Calculated properties

Compound  Space group  measured  Method  Remark  net magnetization [Bohr magnetons per atom]
Co2TiGa  Fm-3m  saturation moment per atom 0.1875 μB  BEEF-vdW  -  0.3
B2 cobalt aluminide  Pm-3m, no. 221  -  vdW-DF3-opt2  -  0.0
TbMnO3  Pnma  -  HSE06+D3  in its own antiferromagnetic order; 4f moments left out  0.0
kagome metal CsTi3Bi5  -  -  HSE06+D3  -  0.0
rock-salt niobium monocarbide  Fm-3m, no. 225  -  HSEsol  -  0.0
CaC2-type potassium superoxide  -  -  r2SCANh  -  0.3
kagome Fe3Sn2  R-3m, no. 166  net moment 1.26 μB/atom (roughly, at 5 K, by magnetometry, on a single crystal)  vdW-DF3-opt2  -  1.2
Hf-Mo compound HfMo2  Fd-3m, no. 227  -  HSE06+D3  -  0.0
thulium nickel borocarbide  I4/mmm, no. 139  -  vdW-DF3-opt2  4f moments left out  0.0
ruthenium(IV) oxide  P4_2/mnm, no. 136  -  RPBE  -  0.0
monoclinic TaNi3  -  -  vdW-DF3-opt2  -  0.0
gadolinium scandium sulfide (GdScS3)  Pnma, no. 62  -  HSE06+D3  in its own antiferromagnetic order  0.0
CaTi2O4-type magnesium chromite  -  -  r2SCANh  in its own antiferromagnetic order  0.0
fct iron platinum  -  net moment 1.7 μB/atom  BEEF-vdW  -  1.7
Eu2W3O12  C2/c  -  r2SCAN meta-GGA  -  0.7
B2 TiNi  Pm-3m  -  r2SCAN meta-GGA  -  0.0
ytterbium cadmium sulfide (Yb2CdS4)  Fd-3m, no. 227  -  RPBE  in its own antiferromagnetic order  0.0
dicobalt silicide  Pnma, no. 62  -  AM05  -  0.1
Fe-Mn-Ga compound Fe2MnGa  Fm-3m, no. 225  -  vdW-DF3-opt2  in its own antiferromagnetic order  0.0
iron oxychloride  Pmmn, no. 59  -  rVV10  in its own antiferromagnetic order  0.0
iron chromite  Fd-3m, no. 227  saturation moment per atom 0.11 μB (spinel)  MS2  in its own antiferromagnetic order  0.0
copper(II) metaarsenite  P4_2/mbc, no. 135  saturation moment per atom 0.15 μB (tetragonal trippkeite (schafarzikite type), 1.85 K, SQUID magnetization)  DFT (PBE)  in its own antiferromagnetic order  0.0
polydymite (trinickel tetrasulfide)  -  -  r2SCAN+D3  D3 may have made this false  0.0
xenotime ytterbium phosphate  -  -  DFT (PBEsol)  -  0.2
ilmenite nickel(II) titanate  R-3, no. 148  saturation moment per atom 0.446 μB (in a saturating field, 1.5 K, pulsed-field magnetisation)  DFT-LDA  in its own antiferromagnetic order  0.0
cubic perovskite barium iridate  -  BaIrO3 (C2/m): net moment 0.006 μB/atom (a weak ferromagnet's, saturated only at 20 T, at 5 K)  r2SCAN+D4  in its own antiferromagnetic order  0.0
La-Ni compound La3Ni  Pnma, no. 62  -  DFT (PBEsol)  -  0.0
nickel molybdenum oxide (Ni2Mo3O8)  P6_3mc, no. 186  -  AM05  -  0.0
β-dimolybdenum nitride  -  -  optB88-vdW  -  0.0
CdI2-type titanium dichloride  -  -  vdW-DF-cx  -  0.0
K2EuGeSe5  P2_1/c, no. 14  -  BLYP  it relaxed far from the starting structure; in its own antiferromagnetic order  0.0
alpha-VIr  -  -  vdW-DF3-opt2  -  0.0